{"formula": "Zr5Cr", "sg": "Cmmm", "xc": "DFT (r2SCAN)", "remark": "doubtful: the cells may be in different spin or electronic states, so their differences needn't come from the stated change", "volume [Å³ per atom]": 22}
{"formula": "Sn4C3O", "sg": "R-3m", "xc": "MACE-MPA-0 (machine-learned potential)", "volume [Å³ per atom]": 14}
{"formula": "Sb2STe2", "sg": "Cm", "xc": "PET-OMAD-S+D3(BJ) (machine-learned potential)", "volume [Å³ per atom]": 26}
{"formula": "Nb3CrC2N2", "sg": "P3m1", "case": "constrained to the Nb3MoC2N2 lattice", "xc": "DFT (r2SCAN)", "reflectance at 589 nm [%]": 46.08, "refractive index at 589 nm": 3.570, "extinction coefficient at 589 nm": 2.366, "refractive index at 193 nm": 1.962, "extinction coefficient at 193 nm": 2.358}
{"formula": "Y5CSe4", "sg": "I4/m", "xc": "r2SCAN+SOC", "formation energy [eV per atom]": -1.8}
{"formula": "CrRhGa", "sg": "P3m1", "xc": "MS2", "magnetic moment [μB per atom]": 1.0}
{"formula": "NaBaAgGeS4", "sg": "I-4", "xc": "hybrid DFT (HSE06)", "remark": "doubtful", "electron effective mass [electron masses]": 0.29}
{"formula": "UCo2Ge2", "sg": "P4/mmm", "xc": "DFT-PBEsol", "mean distance to the nearest neighbour [Å]": 2.456, "mean distance from the Co site to its 4 nearest neighbours [Å]": 2.306}
{"formula": "Nb2GeSTe", "sg": "P3m1", "xc": "DFT (LDA)", "density of states within about 0.2 eV of the Fermi level [states/eV per atom]": 0.471}
{"formula": "NbCoNiAl", "sg": "F-43m", "case": "-0.5% biaxial strain parallel to (001)", "xc": "DFT-PBEsol", "density [g/cm³]": 7.688, "mean distance to the nearest neighbour [Å]": 2.554, "shortest distance from Ni to its first shell of neighbours [Å]": 2.554, "longest distance from Ni to its first shell of neighbours [Å]": 2.554, "strain normal to the (001) plane [%]": 0.821}
{"formula": "FeGe2", "sg": "I4/mcm", "xc": "DFT (r2SCAN)", "density of states within about 0.2 eV of the Fermi level [states/eV per atom]": 0.392, "spin polarisation near the Fermi level [%]": -9.76, "largest spin moment on one atom [μB]": 2.006, "observed": "ordered moment = 1 μB (for Fe, 4.2 K, approximate)"}
{"formula": "Ge3Si2C", "sg": "P3m1", "case": "uniaxially strained by -1.5% along [0001]", "xc": "DFT (r2SCAN)", "mean transverse strain [%]": 0.241}
{"formula": "Sc3Se2S", "sg": "Immm", "xc": "DFT-PBEsol", "formation energy [eV per atom]": -1.8}
{"formula": "MnPbF6", "sg": "P-1", "case": "constrained to the MnSnF6 lattice", "xc": "hybrid DFT (HSE06)", "calculated band gap [eV]": 4.1}
{"formula": "Al4Ge4Te3S", "sg": "Pm", "xc": "r2SCAN+rVV10", "remark": "doubtful: it includes the strain energy of another functional's geometry", "formation energy [eV per atom]": -0.4}
{"formula": "BaOsN3", "sg": "Pmc21", "xc": "LAK", "remark": "doubtful: it includes the strain energy of another functional's geometry", "formation energy [eV per atom]": -0.3}
{"formula": "Hf2SnGeO8", "sg": "I-4m2", "case": "+1.5% shear, axes [110] and [001]", "xc": "vdW-DF2", "remark": "doubtful", "hole mass (harmonic mean over directions) [m_e]": 1.630}
{"formula": "In2AlSb3", "sg": "I4/mmm", "case": "uniaxially strained by +1.5% along [110]", "xc": "OFR2", "calculated band gap [eV]": 0.0}
{"formula": "YZr3N4", "sg": "P63/mmc", "xc": "DFT-PBEsol", "formation energy [eV per atom]": -1.9}
{"formula": "Sr3In2O5Se", "sg": "P4/mmm", "xc": "DFT (r2SCAN)", "electron effective mass [electron masses]": 0.23}
{"formula": "Ba3Hf2S7", "sg": "I4/mmm", "xc": "DFT-PBEsol", "electron effective mass [electron masses]": 0.23}
{"formula": "HfCo2Sn", "sg": "Pm-3m", "xc": "DFT (LDA)", "spin polarisation near the Fermi level [%]": -2.69, "largest spin moment on one atom [μB]": 0.084}
{"formula": "inverse Heusler Fe2CoSi", "sg": "F-43m", "xc": "DFT (LDA)", "magnetic moment [μB per atom]": 1.2, "observed": "saturation moment per atom = 1.248 μB (inverse Heusler Xa (Hg2CuTi type))"}
{"formula": "Rb3SbF6", "sg": "R3", "case": "+1% biaxial strain in the (0001) plane", "xc": "hybrid DFT (HSE06)", "remark": "doubtful", "hole mass (harmonic mean over directions) [m_e]": 6.663}
{"formula": "La2RhIn4Pb2", "sg": "I4/mmm", "xc": "DFT-PBEsol", "lowest optical phonon at the zone centre (negative if imaginary) [cm⁻¹]": 37.40}
{"formula": "TeAsBr", "sg": "P3m1", "xc": "HSE06+D3", "volume [Å³ per atom]": 28}
{"formula": "Sr4GeSeBr2", "sg": "P2/m", "xc": "DFT (r2SCAN)", "remark": "doubtful: the gap is so narrow that the bands may be inverted", "electron effective mass [electron masses]": 0.24}
{"formula": "CaSbS3", "sg": "R-3", "xc": "HSE06+D3(BJ)", "calculated band gap [eV]": 2.5}
{"formula": "SrMgS2O8", "sg": "R-3", "xc": "DFT (r2SCAN)", "bulk modulus [GPa]": 65}
{"formula": "CsAu", "sg": "Pm-3m", "case": "at a pressure of 2 GPa", "xc": "rSCAN", "electron effective mass [electron masses]": 0.23}
{"formula": "Hf3ZrO8", "sg": "P-1", "xc": "hybrid DFT (HSE06)", "energy relative to the Pm order [meV/atom]": -0.175}
{"formula": "Cs3PbSb3", "sg": "Cm", "xc": "DFT (LDA)", "density of states within about 0.2 eV of the Fermi level [states/eV per atom]": 0.141}